Simulation summary

Compound & Symmetry & Method & Remark & Result & experiment \\
\hline
Ba2DySbO6 & Fm-3m & HSE06 & 4f levels left out & calculated direct gap E_g^dir 5.64 eV; calculated band gap including spin-orbit coupling 5.63 eV; calculated spin-orbit-corrected direct band-gap energy 5.63 eV & band gap = 4.52 eV (UV-Vis reflectance) \\
C₁₂H₉Cl₂N₃O₄ & P1̄, #2 & HSE06 & - & calculated direct gap E_g^dir 4.00 eV; calculated band gap including spin-orbit coupling 4.00 eV & - \\
C₆H₄BrNO & P2₁/c, #14 & HSE06 & - & calculated direct gap E_g^dir 4.08 eV; calculated band gap including spin-orbit coupling 4.08 eV & - \\
In₂Se₃ & R3̄, #148 & HSE06 & - & calculated direct gap E_g^dir 0.60 eV; calculated band gap including spin-orbit coupling 0.39 eV; calculated spin-orbit-corrected direct band-gap energy 0.46 eV & In2Se3 (phase not stated): smallest direct gap = 1.42 eV (direct); In2Se3 (α): band gap = 1.2 eV \\
C12H24B2F8Na5NdO21 & R32 & r2SCAN+rVV10 & 4f levels left out & calculated direct gap E_g^dir 5.63 eV & - \\
Cd2Mn3O8 & C2/m & HSE06 & - & calculated direct gap E_g^dir 3.04 eV & - \\
Li2Cu3SbO8 & R-3 & HSE06 & - & calculated direct gap E_g^dir 2.23 eV; calculated band gap including spin-orbit coupling 2.05 eV; calculated spin-orbit-corrected direct band-gap energy 2.24 eV & - \\
Pb₂MnF₁₁ & Ibam, #72 & r2SCAN & - & calculated direct gap E_g^dir 2.00 eV; calculated band gap including spin-orbit coupling 1.93 eV & - \\
AsOCl & P2₁/c, #14 & HSE06 & - & calculated direct gap E_g^dir 3.65 eV; calculated band gap including spin-orbit coupling 3.49 eV & - \\
CaTi₂IrO₈ & Cmmm, #65 & HSE06 & - & calculated direct gap E_g^dir 1.31 eV & - \\
Cs₄PbO₃ & P2₁, #4 & HSE06 & - & calculated direct gap E_g^dir 2.90 eV; calculated band gap including spin-orbit coupling 2.89 eV; calculated spin-orbit-corrected direct band-gap energy 2.91 eV & - \\
lizardite (Mg₃Si₂O₅(OH)₄) & P31m, #157 & HSE06 & - & calculated direct gap E_g^dir 6.28 eV; calculated band gap including spin-orbit coupling 6.27 eV & - \\
ordered In₀.₅Al₀.₅P & I4̄2d, #122 & GW (G₀W₀@r2SCAN) & - & calculated direct gap E_g^dir 2.57 eV; Z(VBM) 0.77; quasiparticle weight at the conduction band minimum 0.80; calculated band gap including spin-orbit coupling 2.55 eV; calculated spin-orbit-corrected direct band-gap energy 2.55 eV & In0.5Al0.5P (alloy, F-43m): smallest direct gap = 2.61 eV (film, 6e+17 carriers per cm³, p-type cladding layer in laser structure, photoreflectance); In0.5Al0.5P (zincblende random alloy, F-43m): smallest direct gap = 2.6 eV (film, low-temperature optical absorption) \\
ordered Rb₀.₅K₁.₅NpSe₃ & C2/m, #12 & HSE06 & - & calculated direct gap E_g^dir 1.76 eV & - \\
CsLaSeS & R3m, #160 & HSE06 & - & calculated direct gap E_g^dir 3.35 eV; calculated band gap including spin-orbit coupling 2.91 eV; calculated spin-orbit-corrected direct band-gap energy 3.22 eV & - \\
Ba₂Cu₃O₄I₂ & I4/mmm, #139 & HSE06 & - & calculated direct gap E_g^dir 2.19 eV & - \\